## monoclinic F₄HgNa₂(001) slab (space group No. 12), slab thickness = 15.3 Å
DFT-LDA results
remark: doubtful: it includes the strain energy of another functional's geometry
surface energy σ: 0.41 J m⁻²

## rhombohedral AlCo₂Fe₂(0001) slab (space group No. 166), slab thickness = 12.3 Å
MACE-MPA-0 (machine-learned potential) results
surface energy σ: 2.63 J m⁻²

## trigonal HgS₄Zn₃(112̄0) slab (space group No. 156), slab thickness = 7.7 Å
r2SCAN+rVV10 results
EA: 4.06 eV

## NbCo3NiAg (space group R3m)
DFT (PBEsol) results
NbCo₄Ag–NbNi₄Ag mixing energy (F4̄3m endmembers as reference): 6.150 meV atom⁻¹
G_Hill: 103.1 GPa
VRH Young's modulus: 267.1 GPa
frequency of the highest optical mode at Γ in the computed cell: 394.6 1/cm
VRH Poisson's ratio: 0.295
polycrystalline longitudinal sound velocity: 5.993 km/s

## cubic Fe₄Ga₄Y₃ (space group No. 217)
DFT (PBEsol) results
elastic stiffness coefficient c44: 40.82 GPa
maximum spin magnetic moment on a single atom: 1.032 μ_B
VRH Poisson's ratio: 0.319
polycrystalline longitudinal sound velocity: 4.788 km/s
S-wave velocity of the polycrystalline material: 2.470 km/s
Debye temperature from elastic wave velocities: 318.1 K

## orthorhombic Ir₅V (space group No. 65)
MACE-MPA-0 (machine-learned potential) results
bulk modulus: 374 GPa

## tetragonal Br₅InTl₄(110) slab (space group No. 87), slab thickness = 22.0 Å
vdW-DF2 results
remark: doubtful: it includes the strain energy of another functional's geometry
surface energy σ: 0.23 J m⁻²

## orthorhombic Cu₅NiPt₂ (space group No. 47), neutral Cu monovacancy (site 4 of 4), supercell of 32 atoms
r2SCAN+SOC results
mean density of states in a window of roughly ±0.4 eV centred on EF: 0.842 states/eV per atom

## tetragonal Ge₂Sn(100) slab (space group No. 119), 8.4 Å thick hydrogen-passivated film
DFT-LDA results
EA: 4.14 eV

## hexagonal Hf₆Sb₂V (space group No. 189)
MACE-MPA-0 (machine-learned potential) results
enthalpy of formation: -0.33 eV per atom

## orthorhombic CSi₄ (space group No. 44), As atom occupying a Si lattice site (site 2 of 5), site fraction 1/40
DFT (PBEsol) results
remark: doubtful: it relaxed to a cell whose proportions differ from the given one's by over 8%
mean density of states in a window of roughly ±0.4 eV centred on EF: 0.114 states/eV per atom

## BaNi2Ge (space group P63/mmc)
HSE06 hybrid DFT results
mean density of states in a window of roughly ±0.2 eV centred on EF: 0.587 states/eV per atom

## trigonal CNbSnV (space group No. 164), Cr atom occupying a vanadium lattice site, site fraction 1/8
r2SCAN meta-GGA results
remark: doubtful
unit cell dimension a: 3.189 Å
c lattice constant: 13.44 Å
average of the 3 shortest interatomic distances from the doping site: 2.055 Å
atomic volume change ΔΩ/Ω0: 0.346 %

## tetragonal Al₈In (space group No. 139)
DFT-LDA results
remark: doubtful
mean density of states in a window of roughly ±0.4 eV centred on EF: 0.437 states/eV per atom

## Al₂Co₂Ti, (100)-cut slab, thickness: approx. 11 Å
r2SCAN meta-GGA results
mean density of states in a window of roughly ±0.2 eV centred on EF: 0.433 states/eV per atom
near-EF spin polarization: 33.86 %
maximum spin magnetic moment on a single atom: 1.741 μ_B

## ScZrPtPd, (110) film, about 9 Å thick
HSE06 hybrid DFT results
workfunction: 3.64 eV

## LaPtNi3Pd (space group Imma)
r2SCAN+rVV10 results
enthalpy of formation: -0.46 eV per atom

## orthorhombic Fe₅Ni₇Pt₄ (space group No. 47), Zn atom occupying a Ni lattice site (site 1 of 5), Zn doping level: 14.3%
PBEsol+DMFT results
maximum PM-phase persistent d-shell moment: 2.641 μ_B
maximum instantaneous local moment of a d shell: 2.832 μ_B

## TaCl3Br (space group Immm), neutral Br vacancy, 30-atom cell
EV93 results
net spin magnetization integrated over the cell: 1.013 μ_B
maximum spin magnetic moment on a single atom: 0.255 μ_B

## monoclinic Al₃AsGa₃Sb₅ (space group No. 6), Sn atom occupying a Ga lattice site (site 1 of 3), site fraction 1/6
SOGGA results
calculated energy gap between occupied and unoccupied states: 0.000 eV

## tetragonal SbSn₄Sr₃ (space group No. 140), neutral Sr monovacancy (11-fold site), 32-atom supercell, referenced to the pure elements
DFT (PBEsol) results
ΔEf: 3.11 eV

## orthorhombic AgInS₂ (space group No. 31)
r2SCAN meta-GGA results
average volume per atom: 25.0 A^3/atom
lab value: AgInS2 (R-3m): volume = 19.76 Å³/atom (diffraction)

## monoclinic Ca₅MnP₄ (space group No. 8)
MACE-MPA-0 (machine-learned potential) results
remark: not the ground state
enthalpy of formation: -0.96 eV per atom

## Ca2ZrSnP4 (space group P2/m)
r2SCAN meta-GGA results
density ρ: 3.898 g/cm³
mean nearest-neighbour distance: 2.728 Å
unit cell dimension a: 6.899 Å
b: 3.859 Å
c lattice constant: 7.028 Å
lattice angle β of the conventional cell: 109.5 deg